Simulation summary

crystal & symmetry & case & theory & result & measured \\
\hline
HfPd2In & P4/mmm & - & DFT-PBEsol & electronic density of states near the Fermi level (within about 0.2 eV) 0.568 states/eV per atom; Hill-averaged shear modulus GH 31.94 GPa; E_Hill 89.72 GPa; C11 239.8 GPa; C12 97.09 GPa; C13 134.9 GPa & - \\
CaRuCuSi2 & I-4m2 & -1.5% (001) biaxial strain & optB88-vdW & electronic density of states near the Fermi level (within about 0.2 eV) 0.546 states/eV per atom & - \\
ZrSnSe4 & - & sheet & LDA (VWN)+SOC & electronic density of states near the Fermi level (within about 0.2 eV) 0.232 states/eV per atom & - \\
RuAgP & F-43m & - & WC & electronic density of states near the Fermi level (within about 0.2 eV) 0.547 states/eV per atom; average Fermi velocity 5.604 10⁵ m/s & - \\
CaCd & Pnma & - & DFT-PBEsol & electronic density of states near the Fermi level (within about 0.2 eV) 0.843 states/eV per atom & - \\
PdNi2Co2In & P3m1 & - & WC & electronic density of states near the Fermi level (within about 0.2 eV) 0.971 states/eV per atom; spin polarisation of the electronic states near the Fermi level -51.83 %; largest local spin magnetic moment μ_spin 1.849 μ_B & - \\
HfNbS4 & P2/m & - & optB88-vdW & electronic density of states near the Fermi level (within about 0.2 eV) 0.429 states/eV per atom & - \\
Ir2SnPb7 & Cm & (001)-plane biaxial strain: +1.5%, cell clamped out of plane & DFT-r2SCAN & electronic density of states near the Fermi level (within about 0.2 eV) 0.427 states/eV per atom; mean in-plane stress (negative in compression) 2.182 GPa & - \\
Sb2GaP2As & I4mm & - & PBEsol+D3 & electronic density of states near the Fermi level (within about 0.2 eV) 0.262 states/eV per atom & - \\
TiWNiAl5 & P2 & - & DFT-PBEsol & electronic density of states near the Fermi level (within about 0.2 eV) 0.601 states/eV per atom & - \\
Zr3In2Ga & P4/mmm & - & GAM & electronic density of states near the Fermi level (within about 0.2 eV) 0.792 states/eV per atom & - \\
CuAl5 & P-3m1 & - & rSCAN & electronic density of states near the Fermi level (within about 0.2 eV) 0.386 states/eV per atom & - \\
LaNiO3 & R-3c & - & DFT-HSE06 & electronic density of states near the Fermi level (within about 0.2 eV) 0.227 states/eV per atom & - \\
Ti3CoPd2Ge3 & Amm2 & +1% biaxial strain in the (001) plane & r2SCAN+rVV10 & electronic density of states near the Fermi level (within about 0.2 eV) 0.754 states/eV per atom & - \\
FeCo3Al2 & P4/mmm & - & DFT-PBEsol & electronic density of states near the Fermi level (within about 0.2 eV) 0.405 states/eV per atom; Hill-averaged shear modulus GH 108.7 GPa; E_Hill 275.8 GPa; C11 292.0 GPa; C12 152.6 GPa; C13 154.8 GPa & - \\
HfMoTa2Si4 & Pmmm & - & vdW-DF-cx & electronic density of states near the Fermi level (within about 0.2 eV) 0.483 states/eV per atom & - \\
UNi4In & F-43m & - & DFT-HSE06 & electronic density of states near the Fermi level (within about 0.2 eV) 0.475 states/eV per atom; spin polarisation of the electronic states near the Fermi level -7.40 %; largest local spin magnetic moment μ_spin 1.868 μ_B & - \\
Ti2In3 & P4/m & - & MN15-L & electronic density of states near the Fermi level (within about 0.2 eV) 0.597 states/eV per atom & - \\
Ti2TaIr & Ama2 & - & DFT (LDA) & electronic density of states near the Fermi level (within about 0.2 eV) 1.023 states/eV per atom & - \\
WMoSi3C5 & R3m & -4.5% (0001) biaxial strain & r2SCAN+rVV10 & electronic density of states near the Fermi level (within about 0.2 eV) 0.409 states/eV per atom & - \\
In2Au2Sn3 & I4/mmm & - & revTPSS & electronic density of states near the Fermi level (within about 0.2 eV) 0.416 states/eV per atom & - \\
V2CoSn & Immm & - & MS-PBEl & electronic density of states near the Fermi level (within about 0.2 eV) 0.925 states/eV per atom; average Fermi velocity 2.906 10⁵ m/s & - \\
MnRu2Sb & Fm-3m & - & DFT-HSE06 & electronic density of states near the Fermi level (within about 0.2 eV) 0.313 states/eV per atom; spin polarisation of the electronic states near the Fermi level 62.83 %; largest local spin magnetic moment μ_spin 4.162 μ_B & ordered moment = 4.4 μB (for Mn, neutron diffraction) \\
ZrFePd2 & I4/mmm & - & PBEsol+SOC & electronic density of states near the Fermi level (within about 0.2 eV) 0.772 states/eV per atom; largest local spin magnetic moment μ_spin 2.548 μ_B; largest orbital moment magnitude on any atom 0.089 μ_B & - \\